When Co2FeSi (Fm-3m) is measured, the ordered moment is 2.6 μB (L2_1 full Heusler, for Fe, 300 K, XMCD at L2). LAK gives Co2FeSi [Fm-3m] a largest on-site spin moment of 3.147 Bohr magnetons.
DFT-PBEsol gives AlIn3SbP3 [R3m, #160] an electron effective mass of 0.07 m0.
PET-OMAD-S (machine-learned potential) gives ordered Hf0.25Ti0.75C [P-43m, #215] a G_VRH of 47.31 GPa, a polycrystalline Young's modulus (Hill) of 129.2 GPa, an elastic modulus C11 of 203.2 GPa, an elastic modulus C12 of 139.5 GPa, an elastic modulus C44 of 61.69 GPa and a Voigt-Reuss-Hill Poisson ratio ν_VRH of 0.366.
DFT-PBE gives MnNbP2 [P-3m1] (at 3 GPa) an electronic DOS in a window of about ±0.2 eV centered on the Fermi energy of 0.563 states/eV per atom, an average v_F of 3.107 10⁵ m/s, a spin polarization near E_F of -8.77 % and a largest on-site spin moment of 1.957 Bohr magnetons.